According to PBEsol, a neutral palladium-on-cobalt antisite (next to 11 Co and 1 Pd) in Co8 Pd1 in I4/mmm (palladium-rich, 27 atoms/cell) has an E_f of 0.35 eV.
In experiments on AgAlO2 (P63/mmc), the volume is 11.09 Å³/atom (diffraction). At the MACE-MPA-0 (machine-learned potential) level, delafossite silver aluminate in R-3m shows an atomic volume of 11.5 Å^3/atom.
As measured, undoped BeO (P63mc) has a band gap of 10.4 eV. According to HSE06, nitrogen substituting for oxygen in zinc blende beryllium oxide (sublattice concentration 1/27) has a computed largest E_g near the Fermi energy of 6.032 eV, a computed HOMO-LUMO energy gap ΔE_HL of 1.341 eV, a net spin magnetisation per cell of 1 Bohr magnetons and a maximum spin magnetic moment on a single atom of 0.512 Bohr magnetons.
According to MACE-MPA-0 (machine-learned potential), Fe5Co2Pt2Ni in P4mm (remark: without LO-TO splitting) has a highest Γ-point phonon frequency of 250 cm⁻¹.
At the r2SCAN level, a (10-10)-oriented Cu1 Pt2 Si2 Sr1 surface in P-3m1 (7.2 Å slab) shows a mean nearest-neighbour distance of 2.482 Å, a geometric slab thickness excluding atomic radii of 5.694 Å and a closest atom–atom distance of 2.254 Å.
At the PBEsol level, selenium substituting for bromine (4-fold site) in Br2 Cl1 Rb1 in P-1 (sublattice concentration 1/12) shows a net spin magnetisation per cell of 1 Bohr magnetons and a maximum spin magnetic moment on a single atom of 0.442 Bohr magnetons.
According to r2SCAN, Ti2PtPd in Cmmm has an a-axis lattice constant of 5.639 Å, a lattice constant b of 7.690 Å and a c-axis lattice parameter of 2.819 Å.
At the PBEsol level, Be2 S1 Se4 Zn3 in Cm shows a Debye characteristic temperature from elastic data of 345.0 K.
According to PBEsol, a (100)-oriented Al3 Sc5 surface in I4/mmm (8.7 Å slab) has an E_surf of 1.38 J/m².
According to PBEsol, Ca2 Ga2 Mg2 Sr1 in R-3m has a C33 of 39.57 GPa, a C44 of 24.70 GPa, a Voigt-Reuss-Hill Poisson ratio ν_VRH of 0.199, a polycrystalline P-wave velocity of 4.479 km s⁻¹, a polycrystalline shear wave velocity of 2.747 km s⁻¹ and a Debye characteristic temperature from elastic data of 299.0 K.
At the r2SCAN level, Mn substituting for Ti in MoSi2-type Ti2Pd in I4/mmm (1 in 18) shows an electronic DOS in a window of about ±0.4 eV centered on the Fermi energy of 0.759 states/eV per atom, a spin polarization near the Fermi level of 5.63 % and a maximum spin magnetic moment on a single atom of 3.909 Bohr magnetons.
At the WC level, a (11-20)-oriented Al6 Ni1 Rh3 surface in P3m1 (4.1 Å slab) shows a work function φ of 4.43 eV.
At the r2SCAN level, B1 In2 N1 P2 in P3m1 shows an electronic DOS in a window of about ±0.4 eV centered on the Fermi energy of 0.078 states/eV per atom.
At the r2SCAN level, Al1 Rb1 S2 in C2/c shows an atomic volume of 28.5 Å^3/atom.
According to HSE06+D3, lithium substituting for silver in Ag1 C1 N1 O1 in P2_1/m (12.5% Li doping) has a computed largest E_g near the Fermi energy of 4.536 eV and a computed HOMO-LUMO energy gap ΔE_HL of 4.536 eV.
According to HISS, silver substituting for palladium (site 3 of 4) in In2 Ni1 Pd9 in P4/mmm (sublattice concentration 1/18) (remark: doubtful: the run may have ended in a false, metastable or unconverged electronic or spin state) has a maximum spin magnetic moment on a single atom of 1.559 Bohr magnetons.
At the HSE06 level, the (100) surface of Sc4SiPS2 in I-4m2 (7.9 Å film) (remark: doubtful) shows an electronic DOS in a window of about ±0.2 eV centered on the Fermi energy of 0.228 states/eV per atom.
At the WC level, lead substituting for indium in L12 Pt3In in Pm-3m (25% Pb doping) shows an electronic DOS in a window of about ±0.4 eV centered on the Fermi energy of 0.639 states/eV per atom.
At the r2SCAN level, C1 Y5 in R-3m shows an a-axis lattice constant of 3.600 Å and a c-axis lattice parameter of 45.45 Å.
According to PET-OMat-S (machine-learned potential), indium substituting for titanium in Mn1 Se6 Ti2 in C2/m (sublattice concentration 1/6) (remark: doubtful: it includes the strain energy of another functional's geometry) has a ΔE_sub of 2.87 eV.
According to PBEsol, Hf2 N2 O3 Zr1 in Amm2 has an atomic volume of 13.9 Å^3/atom.
According to r2SCAN, Li1 O5 P1 V1 in Pnma has an a-axis lattice constant of 7.331 Å, a lattice constant b of 6.299 Å and a c-axis lattice parameter of 7.207 Å.
At the AM05 level, a neutral gallium-on-silicon antisite in Ga2 Si1 Ta5 in Fmmm (32-atom supercell, referenced to the pure elements) (remark: doubtful: it includes the strain energy of another functional's geometry) shows an E_f of 1.07 eV.
At the PBEsol level, As2 Ga3 In1 N2 in R3m shows an atomic volume of 17.7 Å^3/atom.